C$_{3}$H$_{9}$Br$_{2}$ITe in C2/c
functional: hybrid DFT (HSE06)
computed E$_{g}$: 3.3 eV

Pt$_{7}$NiGe$_{4}$ in C2/m
functional: SevenNet-l3i5 (machine-learned potential)
polycrystalline shear modulus in the Voigt-Reuss-Hill approximation: 29.00 GPa
modulus of elasticity (Hill average): 82.67 GPa
Poisson's ratio (Hill): 0.425
polycrystalline longitudinal elastic wave velocity v$_{l}$: 3.803 km/s
transverse sound velocity v$_{t}$ of the polycrystalline aggregate: 1.371 km/s
elastic-constant Debye temperature T$_{D}$: 186.5 K

Mg$_{2}$Fe$_{3}$Ga in R-3m
functional: hybrid DFT (HSE06)
remark: doubtful: it includes the strain energy of another functional's geometry
E$_{f}$: 0.1 eV/atom

modified spinel zinc silicate
functional: DFT (r2SCAN)
computed smallest valence-to-conduction band gap at the same k-point: 3.084 eV
experimental value: Zn2SiO4 (willemite, R-3): band gap = 5.4 eV

Ga$_{5}$PAs$_{3}$Sb in Imm2
functional: MS-PBEl
E$_{f}$: -0.3 eV/atom

Re$_{4}$Fe$_{2}$PtPd$_{3}$ in P4mm
functional: PET-OMat-S (machine-learned potential)
remark: without LO-TO splitting
highest phonon wavenumber at q = 0 (without LO–TO splitting): 251 1/cm

Cs$_{6}$H$_{2}$ClF$_{3}$ in Cm
functional: SevenNet-0 (machine-learned potential)
polycrystalline shear modulus in the Voigt-Reuss-Hill approximation: 8.29 GPa
modulus of elasticity (Hill average): 20.38 GPa
Poisson's ratio (Hill): 0.229
polycrystalline longitudinal elastic wave velocity v$_{l}$: 2.550 km/s
transverse sound velocity v$_{t}$ of the polycrystalline aggregate: 1.512 km/s
elastic-constant Debye temperature T$_{D}$: 153.8 K

Ta$_{2}$NbRe$_{4}$ in C2/m
functional: PBEsol+DMFT
computed E$_{g}$: 0.0 eV

Au$_{2}$AlGaS$_{4}$ in I222
functional: BEEF-vdW
remark: doubtful: it relaxed to a cell whose proportions differ from the given one's by over 8%
computed smallest valence-to-conduction band gap at the same k-point: 1.648 eV

KInS2 in Pna21, +2% biaxial strain in the (100) plane
functional: DFT (r2SCAN)
distance from sulfur to the furthest atom in its first coordination sphere: 2.507 Å
strain perpendicular to the (100) plane: -1.593 %

α-PbO2-type germania in Pbcn
functional: HSE06+BSE
refractive index at 589 nm including excitonic effects: 2.001
experimental value: GeO2 (amorphous): refractive index = 1.62

InGa$_{4}$AlN$_{6}$ in P3, uniaxial strain ∥ [0001]: -1%
functional: r2SCAN+D3(BJ)
V/N: 12 Å³ per atom

B2 MgY in Pm-3m
functional: DFT (LDA)
elastic stiffness constant C$_{44}$: 41.85 GPa
Poisson's ratio (Hill): 0.297
polycrystalline longitudinal elastic wave velocity v$_{l}$: 4.510 km/s
transverse sound velocity v$_{t}$ of the polycrystalline aggregate: 2.422 km/s
elastic-constant Debye temperature T$_{D}$: 273.6 K
experimental value: C44 = 39 GPa

Bi$_{3}$SbO$_{2}$S$_{4}$ in Cm, external pressure of 6 GPa
functional: hybrid DFT (HSE06)
computed smallest valence-to-conduction band gap at the same k-point: 1.645 eV

Sr2FeCuP2 in P-6m2
functional: DFT (r2SCAN)
remark: not the ground state
elastic stiffness constant C$_{13}$: 34.64 GPa
elastic stiffness constant C$_{33}$: 96.33 GPa
elastic stiffness constant C$_{44}$: 37.75 GPa
largest atomic spin magnetic moment: 2.928 Bohr magnetons
Poisson's ratio (Hill): 0.235
polycrystalline longitudinal elastic wave velocity v$_{l}$: 5.170 km/s

Fe$_{5}$Co$_{2}$Ni$_{5}$ in C2/m, under +1.12% shear between [010] and [001]
functional: hybrid DFT (HSE06)
D(E) averaged from about 0.4 eV below to about 0.4 eV above E$_{F}$: 0.301 states/eV per atom
spin polarization near the Fermi level: -32.45 %
largest atomic spin magnetic moment: 3.322 Bohr magnetons

CuSnO2 in C2/m, -4.5% biaxial strain in the (010) plane, other dimensions held
functional: HSE06+D3(BJ)
largest atomic spin magnetic moment: 0.701 Bohr magnetons

NaLi$_{2}$AcP$_{2}$ in P-3m1, uniaxial strain ∥ [0001]: +0.8%
functional: PET-OMat-S (machine-learned potential)
V/N: 20 Å³ per atom

CClF3 in Cmc21
functional: HSE06+D3
ρ: 2.055 g/cc
mean NN distance: 1.414 Å

IrRh6Zn in P4/mmm
functional: DFT-PBEsol
polycrystalline shear modulus in the Voigt-Reuss-Hill approximation: 144.1 GPa
modulus of elasticity (Hill average): 367.9 GPa
elastic stiffness constant C$_{11}$: 429.1 GPa
elastic stiffness constant C$_{12}$: 203.8 GPa
elastic stiffness constant C$_{13}$: 201.6 GPa
elastic stiffness constant C$_{33}$: 400.7 GPa

CrPt4Au3 in I4/mmm
functional: DFT (r2SCAN)
D(E) averaged from about 0.2 eV below to about 0.2 eV above E$_{F}$: 0.581 states/eV per atom
spin polarization near the Fermi level: 26.04 %
largest atomic spin magnetic moment: 3.271 Bohr magnetons

CdZn3O4 in P-4m2, -2.25% biaxial strain in the (001) plane
functional: PBE0
strong optical absorption onset E$_{onset}$ at 10 μm⁻¹: 2.672 eV
power reflection coefficient at 589 nm: 12.81 %
n at 589 nm: 2.115
extinction coefficient at 589 nm: 0.000
n at 193 nm: 1.846
extinction coefficient at 193 nm: 0.392

RbIF in I4/mmm
functional: DFT (LDA)
remark: doubtful: it includes the strain energy of another functional's geometry
E$_{f}$: -2.0 eV/atom

VAu$_{2}$ in Cmcm, +3.6% (010) biaxial strain
functional: DFT-PBEsol
distance from gold to the furthest atom in its first coordination sphere: 2.951 Å
strain perpendicular to the (010) plane: -2.241 %

AsSCl in P-1, at the lattice parameters of AsSBr
functional: rVV10
mean NN distance: 2.412 Å
average Cl-site bond length (3 nearest neighbors): 2.850 Å

Fe$_{3}$Co$_{4}$Si in I4/mmm
functional: MS-PBEl
D(E) averaged from about 0.4 eV below to about 0.4 eV above E$_{F}$: 0.464 states/eV per atom
spin polarization near the Fermi level: -31.57 %
largest atomic spin magnetic moment: 3.008 Bohr magnetons

BeCdHgSe$_{3}$ in P3m1, (0001)-plane biaxial strain: +1%, cell clamped out of plane
functional: hybrid DFT (HSE06)
computed E$_{g}$: 1.2 eV

Al2Ga2N3As in P3m1
functional: OFR2
D(E) averaged from about 0.2 eV below to about 0.2 eV above E$_{F}$: 0.114 states/eV per atom

Mg2PN3 in Cmc21, +2.4% uniaxial strain along [010]
functional: DFT (r2SCAN)
V/N: 11 Å³ per atom
experimental value: unstrained Mg2PN3 (Cmc21): volume = 10.87 Å³/atom (diffraction)

SnTaMoS$_{6}$ in P3m1
functional: r2SCAN+rVV10
V/N: 20 Å³ per atom

RaCr$_{2}$Bi$_{2}$ in I4/mmm, external pressure of 1 GPa
functional: DFT-PBEsol
net spin moment: 0.0 Bohr magnetons per atom

VNbO$_{5}$ in P4/nmm, uniaxial strain ∥ [100]: -0.75%
functional: rev-vdW-DF2
computed smallest valence-to-conduction band gap at the same k-point: 1.324 eV